{"formula": "MnP-type WP", "sg": "Pnma", "case": "(100) surface, 11.4 Å film", "xc": "GGA-PBE", "surface formation energy [J m⁻²]": 2.24}
{"formula": "HfPtSe₂Te₂", "case": "2D form", "xc": "rev-vdW-DF2", "remark": "doubtful: the cells may differ in a second way, such as a distortion that only some of them made, so their differences needn't come from the stated change", "E_vac − E_CBM [eV]": 4.60}
{"formula": "SnSSe", "case": "2D form", "xc": "GGA-PBEsol", "computed band gap [eV]": 0.90}
{"formula": "PbSnSe2Te", "sg": "R3m", "case": "neutral Te vacancy, 35-atom cell", "xc": "DFT-LDA", "electronic DOS in a window of about ±0.4 eV centered on the Fermi energy [states/eV per atom]": 0.521}
{"formula": "zirconium", "case": "(101̄0) thin film, ~11 Å thick, outermost Zr replaced by Ti", "xc": "GGA-PBE", "computed band gap [eV]": 0.00}
{"formula": "YScInN₃", "sg": "Imm2", "case": "neutral scandium-site vacancy (VSc), 30-atom cell, μ_i = μ_i(pure element)", "xc": "r²SCAN", "defect formation energy [eV]": 9.33}
{"formula": "Ga₅N₂P₂As", "sg": "R3m", "xc": "r²SCAN", "electronic DOS in a window of about ±0.2 eV centered on the Fermi energy [states/eV per atom]": 0.056}
{"formula": "InGa3Se4", "sg": "P3m1", "case": "neutral In interstitial, under -1% of biaxial strain in the (0001) plane, 32-atom cell, from the pure elements", "xc": "PET-OMat-S+D3(BJ) (machine-learned potential)", "defect formation energy [eV]": 1.57}
{"formula": "Ge₂SSe", "sg": "P2₁/m", "case": "2D form, 2 layers thick", "xc": "rev-vdW-DF2", "E_vac − E_CBM [eV]": 3.75}
{"formula": "lutetium nickel borocarbide(100)", "sg": "I4/mmm", "case": "6.9 Å thick layer", "xc": "r²SCAN", "WF [eV]": 4.30}
{"formula": "Bi4Sb4Se6TeS5", "sg": "Pm", "xc": "HSE06@PBE", "computed band gap [eV]": 0.59}
{"formula": "CuAl7", "sg": "C2/m", "case": "In substituting for Al (site 1 of 4), 1 in 21", "xc": "PBE+D3", "electronic DOS in a window of about ±0.4 eV centered on the Fermi energy [states/eV per atom]": 0.375}
{"formula": "rock-salt silver monochloride(001)", "sg": "Fm3̄m", "case": "8.4 Å thick layer", "xc": "HSE06@PBE", "computed band gap [eV]": 2.64, "lab value": "bulk AgCl (Fm-3m): band gap 3.2 eV (298 K)"}
{"formula": "Bi₂Ta₃NbGe₄Sb₂", "sg": "I4mm", "xc": "GGA-PBEsol", "formation energy [eV/atom]": -0.19}
{"formula": "tetragonal chromium monoboride(110)", "case": "4.1 Å thick layer", "xc": "DFT-LDA", "remark": "doubtful: it includes the strain energy of another functional's geometry", "surface formation energy [J m⁻²]": 3.53}
{"formula": "AgCuAl", "sg": "Imm2", "xc": "GGA-PBE", "computed band gap [eV]": 0.00}
{"formula": "Mg₆As₂BiSb", "sg": "C2", "case": "neutral arsenic-site vacancy (VAs) (site 1 of 2), 30 atoms per supercell", "xc": "GGA-PBE", "average outward displacement of the defect's nearest neighbors [Å]": -0.098, "maximum host-atom displacement Δr_max [Å]": 0.275}
{"formula": "MoSi2-type Cr₂Al", "case": "silicon on the aluminum site (SiAl), 1 in every 9 substituted", "xc": "MACE-MPA-0 (machine-learned potential)", "energy of substitution [eV]": -0.31}
{"formula": "AlAg", "sg": "P4/mmm", "xc": "optB88-vdW", "V/N [Å3/atom]": 17.4, "lab value": "AlAg (R-3m): volume 17.18 Å³/atom (diffraction)"}
{"formula": "TaWN₂(112̄0)", "sg": "P6̄m2", "case": "4.3 Å thick layer", "xc": "r²SCAN", "mean distance to the closest neighbouring atom [Å]": 2.101, "vertical distance between the film's topmost and bottommost nuclei [Å]": 2.773, "minimum distance between any two atoms [Å]": 2.070}
{"formula": "As4P3Br3", "case": "neutral P vacancy (site 2 of 3) in a sheet, 30-atom cell", "xc": "HSE", "remark": "doubtful", "E_vac − E_CBM [eV]": 4.62}
{"formula": "PdNiSi₂(010)", "sg": "Pmc2₁", "case": "5.9 Å thick layer", "xc": "DFT-LDA", "electronic DOS in a window of about ±0.2 eV centered on the Fermi energy [states/eV per atom]": 0.572}
{"formula": "Ti₃W₃Al₂C₄", "sg": "P3̄m1", "xc": "GGA-PBE", "unit-cell edge length a [Å]": 3.070, "lattice parameter c [Å]": 18.58}
{"formula": "h-magnesium monoxide(101̄0)", "case": "9.1 Å thick layer", "xc": "RPBE", "E_vac − E_CBM [eV]": 1.98, "lab value": "MgO (Fm-3m): electron affinity 0.85 eV"}
{"formula": "GeSb2Se4", "sg": "R3m", "case": "sheet, 2 layers", "xc": "rev-vdW-DF2", "mean distance to the closest neighbouring atom [Å]": 2.788, "thickness t measured between outermost atomic centres [Å]": 23.56, "mean interlayer distance [Å]": 13.10}
{"formula": "CuZr2", "sg": "I4/mmm", "case": "(001) surface, 5.5 Å film", "xc": "DFT-LDA", "remark": "doubtful: it includes the strain energy of another functional's geometry", "surface formation energy [J m⁻²]": 2.28}
{"formula": "zirconium orthogermanate(001)", "sg": "I4₁/a", "case": "10.5 Å thick layer", "xc": "LAK", "E_vac − E_VBM [eV]": 7.89}
{"formula": "Ga₃AlAs₃Sb", "sg": "Pmm2", "xc": "PET-OMat-S (machine-learned potential)", "V/N [Å3/atom]": 25.2}
{"formula": "manganous chloride", "sg": "Ccce", "case": "neutral manganese-site vacancy (VMn), 24 atoms per supercell", "xc": "vdW-DF-cx", "M_tot per cell [Bohr magnetons]": 3, "max. atomic spin moment m_s [Bohr magnetons]": 4.491}
{"formula": "Li₂HOI(001)", "sg": "Pnma", "case": "6.5 Å thick layer", "xc": "PW91", "remark": "doubtful: it includes the strain energy of another functional's geometry", "surface formation energy [J m⁻²]": 0.18}
{"formula": "titanium(III) oxide chloride", "sg": "Pmmn", "xc": "PBE+D3(BJ)", "V/N [Å3/atom]": 16.0, "lab value": "volume 17.14 Å³/atom (diffraction)"}
{"formula": "zinc-blende cadmium(II) telluride", "sg": "F4̄3m", "case": "neutral cadmium-site vacancy (VCd), 32 atoms per supercell", "xc": "GGA-PBEsol", "computed width of the largest electronic gap close to E_F [eV]": 0.755, "computed energy gap between occupied and unoccupied states [eV]": 0.000, "lab value": "undoped CdTe (F-43m): band gap 1.45 eV (298 K)"}